Calculated properties

As measured, RuNb (Pm-3m) has a volume of 16.14 Å³/atom (diffraction). We ran DFT-LDA on B2 RuNb [Pm-3m] and found that its volume is 15.1 Å³ per atom.